[DFT-r2SCAN] Pt7Ag9Ga2 (space group No. 156): enthalpy of formation = -0.20 eV atom⁻¹
[r2SCAN+rVV10] LiBeSb (space group No. 186): enthalpy of formation = -0.33 eV atom⁻¹
[DFT-r2SCAN] Be7C2N2 (space group No. 115): enthalpy of formation = -0.65 eV atom⁻¹
[r2SCAN+rVV10] CuGaTeS (space group No. 9): enthalpy of formation = -0.48 eV atom⁻¹
[DFT-r2SCAN] cubic pyrochlore AgSbO3: enthalpy of formation = -1.15 eV atom⁻¹
[DFT-r2SCAN] Cs4KCuO3 (space group Immm): enthalpy of formation = -1.09 eV atom⁻¹
[r2SCAN+D4] Bi2O3 (space group No. 11): enthalpy of formation = -1.22 eV atom⁻¹; vs lab value: Bi2O3 (P21/c): formation enthalpy = -1.19 eV/atom
[DFT-r2SCAN] Hf10AuC8S3 (space group No. 12): enthalpy of formation = -1.16 eV atom⁻¹
[HSEsol] CsNa2Ge3S6 (space group No. 2): enthalpy of formation = -0.80 eV atom⁻¹
[DFT-r2SCAN] Ni3Al4O9 (space group No. 12): enthalpy of formation = -2.48 eV atom⁻¹
[r2SCAN+rVV10] MgGa3 (space group I-42d): enthalpy of formation = 0.06 eV atom⁻¹
[r2SCAN+rVV10] (H3O)Hg(HF)F3 (space group No. 164): enthalpy of formation = -1.43 eV atom⁻¹
[DFT-r2SCAN] Ti4Pt2B9 (space group P3m1), no spin: enthalpy of formation = -0.88 eV atom⁻¹
[DFT-r2SCAN] K3LaAs2 (space group No. 72): enthalpy of formation = -0.85 eV atom⁻¹
[DFT-r2SCAN] Ga2Nb11O18 (space group P-1): enthalpy of formation = -2.42 eV atom⁻¹
[DFT-r2SCAN] Li6CdGe3Te2S8 (space group No. 5): enthalpy of formation = -0.94 eV atom⁻¹
[DFT-r2SCAN] Zn3(BO3)2 (space group No. 2): enthalpy of formation = -2.03 eV atom⁻¹
[DFT-r2SCAN] V3WNi2N (space group No. 227): enthalpy of formation = -0.50 eV atom⁻¹
[DFT-r2SCAN] ScHf3N4 (space group P-3m1): enthalpy of formation = -1.99 eV atom⁻¹
[DFT-r2SCAN] AuBe5-type ZrNi5 (space group No. 216): enthalpy of formation = -0.30 eV atom⁻¹; vs lab value: formation enthalpy = -210 kJ/mol
[DFT-r2SCAN] Sc2HfGeSe6 (space group No. 12): enthalpy of formation = -1.46 eV atom⁻¹
[DFT-r2SCAN] Zn3Al3O8 (space group R-3m): enthalpy of formation = -2.46 eV atom⁻¹
[DFT (LDA)] Hf18Si19 (space group No. 115): enthalpy of formation = -0.84 eV atom⁻¹
[r2SCAN+rVV10] Rb3LiHf11Te24 (space group P-1): enthalpy of formation = -1.02 eV atom⁻¹
[DFT-r2SCAN] Zr4RhIn (space group No. 123): enthalpy of formation = -0.44 eV atom⁻¹
[DFT-r2SCAN] Y5Nb2O12 (space group C2/m): enthalpy of formation = -3.59 eV atom⁻¹
[r2SCAN+rVV10] NbXeF7 (space group No. 14): enthalpy of formation = -2.46 eV atom⁻¹
[DFT-r2SCAN] orthorhombic YAlO3: enthalpy of formation = -3.63 eV atom⁻¹; vs lab value: formation enthalpy = -1813.4 kJ/mol (perovskite, 298 K)
[DFT-r2SCAN] NaScZr2N4 (space group R-3m): enthalpy of formation = -1.74 eV atom⁻¹
[DFT-r2SCAN] KAcONH (space group No. 160): enthalpy of formation = -1.53 eV atom⁻¹
[DFT-r2SCAN] V15N16 (space group No. 187): enthalpy of formation = -1.26 eV atom⁻¹
[r2SCAN+rVV10] BaSr2PdBO2N (space group P4/nmm): enthalpy of formation = -1.96 eV atom⁻¹